Compound	Symmetry	System	measured	Functional	Result
rock-salt lithium chloride	-	-	band gap = 9.4 eV (NaCl structure)	GW (G₀W₀@PBE)	theoretical E_g^dir 9.160 eV
sodium lithium cobalt oxide (NaLiCo₂O₄)	R3̄m	1:1 superlattice	-	DFT-PBEsol	m_h* (harmonic average over directions) 3.689 m₀; G_Hill 90.72 GPa; Young's modulus (Voigt–Reuss–Hill average) 227.8 GPa; elastic stiffness c11 346.7 GPa; elastic stiffness c12 105.6 GPa; elastic stiffness c13 75.77 GPa
L12-ordered Au₃Cu	-	-	volume = 15.58 Å³/atom (diffraction)	DFT (LDA)	cell volume per atom 15 Å³ per atom
IrRh₃Al₄ intermetallic	Im3̄m	-	-	PET-OMAD-S (machine-learned potential)	cell volume per atom 13 Å³ per atom
Ge₅Si	I4̄m2	-	-	DFT-PBEsol	elastic stiffness c33 121.9 GPa; elastic stiffness c44 63.65 GPa; Poisson's ratio (Voigt–Reuss–Hill average) 0.210; empirically estimated Vickers hardness 7.842 GPa; speed of sound (longitudinal, polycrystalline) 5.394 km/s; isotropic aggregate V_S 3.268 km/s
BeZnS2	P3m1	-	-	LDA (VWN)	conduction-band effective mass 0.46 m₀
h-ScN	P63/mmc	-	ScN (Fm-3m): bulk modulus = 221 GPa (powder, synchrotron XRD in a diamond anvil cell to 53.9 GPa)	DFT-PBEsol	incompressibility 171 GPa
NaCl-type sodium bromide	-	at p = 1.5 GPa	NaBr (Fm-3m) at ambient pressure: a = 5.97 Å (298 K), density = 3.205 g/cm³	DFT-PBEsol	a 5.800 Å; D_calc 3.502 g/cc; average nearest-neighbor distance 2.900 Å; shortest Br–X distance (X in the first shell) 2.900 Å; longest Br–neighbour distance in the first coordination sphere 2.900 Å; relative change in volume ΔV/V_0 -5.728 %